First-principles data

With PET-OMat-S (machine-learned potential), we obtain for Ga2AlMn3Sc6C3 (C2/m, #12) a volume of 15.3 Å³/atom.
Calculations on the (10-10) facet of InCuY (P-62m, #189) (19.3 Å slab) with HISS (remark: doubtful: it includes the strain energy of another functional's geometry) yield a γ_surf of 1.47 J m⁻².
Calculations on a (001) film of AlPd8 (t ≈ 8 Å, outermost Al atoms replaced with Si) with optPBE-vdW yield a computed band gap E_g of 0.00 eV.
With r2SCAN+rVV10, we obtain for Mn_Ti (12-fold site) in Ga2Ti6P (P-62m, #189) (1 of 18 replaced) (remark: doubtful: it includes the strain energy of another functional's geometry) a ΔE_sub of 0.94 eV.
Calculations on Cu substituting for Al (site 2 of 2) in SrAl4O7 (C2/c) (1 in 16) with DFT-PBEsol yield a ΔE_sub of 7.96 eV.
With DFT-PBEsol, we obtain for the (110) facet of BiAsSe (Pnma, #62) (8.7 Å slab) a conduction band minimum below the vacuum level of 3.97 eV.
With DFT-HSE06, we obtain for Mn_Se in gray Se (11.1% Mn doping) a computed max. energy gap near E_F of 0.335 eV, a computed energy gap between occupied and unoccupied states of 0.335 eV, a total spin magnetic moment of the cell of 3 μ_B and a maximum local spin moment of 3.661 μ_B. Measurements on undoped Se (hexagonal selenium, P3121) find a band gap of 1.8 eV (quoted experimental value).
Calculations on the (11-20) facet of Mo2ZrSiC4 (P3m1, #156) (6.8 Å slab) with DFT-r2SCAN yield a WF of 4.02 eV.